Computed values

Ba5Sb2O2 in Cc, monoclinic by DFT (r2SCAN) → B0 35 GPa
Fe15RuPt40 in P1 by DFT (r2SCAN) → B0 230 GPa
RuZn4 in I4/m, tetragonal by DFT (r2SCAN) → B0 136 GPa
Ag2HgSiTe3S in Cm by r2SCAN+rVV10 → B0 36 GPa
KFeAs2O7 in P-1, triclinic by r2SCAN+rVV10 → B0 47 GPa
Fe5Ni in Cmmm, orthorhombic by DFT (r2SCAN) → B0 187 GPa
CeBi2O4Se in P4/mmm, tetragonal by r2SCAN+rVV10 → B0 111 GPa
LaHf2F11 in Ibam, orthorhombic by DFT (r2SCAN) → B0 87 GPa
CaAg in Pm-3m, cubic by DFT (r2SCAN) → B0 40 GPa
Sc5AsSe4 in Immm, orthorhombic by DFT (PBEsol) → B0 91 GPa
Mg31TlGe16 in I-43m, cubic by DFT (r2SCAN) → B0 55 GPa
Pd2AuBi in Pmma by r2SCAN+rVV10 → B0 139 GPa
HfIrGa in Pnma, orthorhombic by DFT (r2SCAN) → B0 176 GPa
FeTi4S8 in C2/m, monoclinic by DFT (r2SCAN) → B0 60 GPa
perovskite KZnF3 by r2SCAN+rVV10 → B0 88 GPa [observed: bulk modulus 79.97 GPa (cubic perovskite, 295 K, adiabatic, from single-crystal elastic constants, ultrasonic pulse)]
ordered Hg0.2Cd0.8S in Cmc21, orthorhombic by DFT (r2SCAN) → B0 60 GPa
AgBiTe in C2/m, monoclinic by r2SCAN+rVV10 → B0 34 GPa
V5Si4 in P41212 by DFT (PBEsol) → B0 191 GPa
ZrPdSn in F-43m by DFT (r2SCAN) → B0 129 GPa
V5Si in Cmmm, orthorhombic by DFT (PBEsol) → B0 204 GPa
Sr16Co7CrNb8O48 in C2/m, monoclinic by r2SCAN+U → B0 167 GPa
LaAg in Pm-3m, cubic by DFT-LDA → B0 65 GPa [observed: bulk modulus 48.9 GPa (270 K, from measured elastic constants)]
La3ScO6 in Ia-3, cubic, non-spin-polarized by DFT (r2SCAN) → B0 124 GPa
Nb4SiC2 in Cmcm by DFT (r2SCAN) → B0 239 GPa